- orthorhombic Sr2Fe3O5 (strontium iron oxide) [Cmmm, #65]: DFT (PBEsol) volume per atom 12.9 A^3/atom
- tetragonal Na2HCl [P4/mmm, #123]: DFT (PBEsol) volume per atom 19.3 A^3/atom
- orthorhombic CuSnZn2O4 (copper tin zinc oxide) [Imm2, #44], under 8 GPa: rev-vdW-DF2 volume per atom 12.3 A^3/atom
- orthorhombic intermetallic WIr2Co [Amm2, #38]: MACE-MPA-0 (machine-learned potential) volume per atom 13.8 A^3/atom
- orthorhombic intermetallic Fe2PdNi5 [Pbam, #55], +0.5% equibiaxial strain in (001): EAM (force field) volume per atom 11.7 A^3/atom
- triclinic Cu2CdSnSeTe3 [P1, #1]: DFT (PBEsol) volume per atom 28.0 A^3/atom
- Eu2Co3RuSi4 [C222], +1% uniaxial strain along [010]: PET-OMat-S (machine-learned potential) volume per atom 16.2 A^3/atom
- monoclinic HfV2SnS8 (hafnium vanadium tin sulfide) [P2/m, #10], spin polarization neglected: rVV10 volume per atom 20.6 A^3/atom
- monoclinic Ba2AlSnP (barium aluminum tin phosphide) [P2_1/m, #11]: DFT (PBEsol) volume per atom 33.7 A^3/atom
- rhombohedral Mg3Pb4S3Se4 [R3m, #160]: PET-OMAD-S (machine-learned potential) volume per atom 23.5 A^3/atom
- triclinic C10H12O8 [P-1, #2], under 4.5 GPa: rVV10 volume per atom 8.0 A^3/atom; vs experiment: C10H12O8 (P-1) at ambient pressure: volume 9.75 Å³/atom (110 K, diffraction)
- willemite-II Si3N4 [I-43d, #220], +1% equibiaxial strain in (001): MACE-MPA-0+D3(BJ) (machine-learned potential) volume per atom 9.7 A^3/atom; vs experiment: unstrained Si3N4 (P63/m): volume 10.39 Å³/atom (200 K, diffraction)
- trigonal MgZn2O3 (magnesium zinc oxide) [P3m1, #156], uniaxial [11-20] strain of -1.2%: rigid-ion Morse (force field) volume per atom 11.7 A^3/atom
- tetragonal intermetallic ZrPd8 [I4/mmm, #139]: GFN1-xTB (tight binding) volume per atom 16.6 A^3/atom
- In3VO7 [R3m]: DFT (r2SCAN) volume per atom 14.8 A^3/atom
- Pd5GeP [P4/mmm]: PET-OMAD-S (machine-learned potential) volume per atom 14.6 A^3/atom
- tetragonal FePb2TaO6 (iron lead tantalum oxide) [I4/m, #87]: DFT (r2SCAN) (remark: not the ground state) volume per atom 12.8 A^3/atom
- Co3Mo2Al [P4/mmm]: hybrid DFT (HSE06) volume per atom 12.0 A^3/atom
- fcc Ar [Fm-3m]: r2SCAN+rVV10 volume per atom 34.4 A^3/atom
- tetragonal intermetallic Ir3Pt2Al5 [P4/mmm, #123], -1% equibiaxial strain in (001): DFT (PBEsol) volume per atom 13.7 A^3/atom
- monoclinic C4H3N3 [Pc, #7], uniaxial [001] strain of +3%: r2SCAN+D3(BJ) volume per atom 10.5 A^3/atom; vs experiment: unstrained C4H3N3 (Pc): volume 10.74 Å³/atom (158 K, diffraction)
- Y4CuZn [P4/mmm]: DFT (r2SCAN) volume per atom 26.0 A^3/atom
- tetragonal Tl2ZnSnSe4 (thallium zinc tin selenide) [I-42m, #121]: SevenNet-0 (machine-learned potential) volume per atom 28.7 A^3/atom
- LaSb2O4Cl [P4/mmm]: N12 volume per atom 16.3 A^3/atom
- Ti3Pt2NiSi3 [P3m1]: DFT (r2SCAN) volume per atom 16.0 A^3/atom
- monoclinic Ta3NbO10 (tantalum niobium oxide) [Cm, #8]: PET-OMat-S (machine-learned potential) volume per atom 14.2 A^3/atom
- 2H-TaS2: rev-vdW-DF2 (remark: doubtful: a label or description may not fit the structure that was computed) volume per atom 19.6 A^3/atom; vs experiment: volume 19.18 Å³/atom (diffraction)
- rock-salt ZnO: DFT-LDA volume per atom 9.4 A^3/atom; vs experiment: ZnO (P63mc): volume 11.90 Å³/atom (298 K, diffraction)
- tetragonal K2HfClBr5 [I4mm, #107]: DFT (PBEsol) volume per atom 31.5 A^3/atom
- Lu [P63/mmc], -1.5% uniaxial strain along [11-20]: DFT (PBEsol) volume per atom 27.3 A^3/atom; vs experiment: unstrained Lu (P63/mmc): volume 29.50 Å³/atom (diffraction)
- hexagonal Ni2Mo3O8 (nickel molybdenum oxide) [P6_3mc, #186], +2% equibiaxial strain in (0001): DFT (r2SCAN) (remark: doubtful: this method may have relaxed the cell to another structure than the given one) volume per atom 11.4 A^3/atom
- L12 VPd3, uniaxial [001] strain of +1.5%: DFT (PBEsol) volume per atom 14.2 A^3/atom; vs experiment: unstrained VPd3 (I4/mmm): volume 14.34 Å³/atom (diffraction)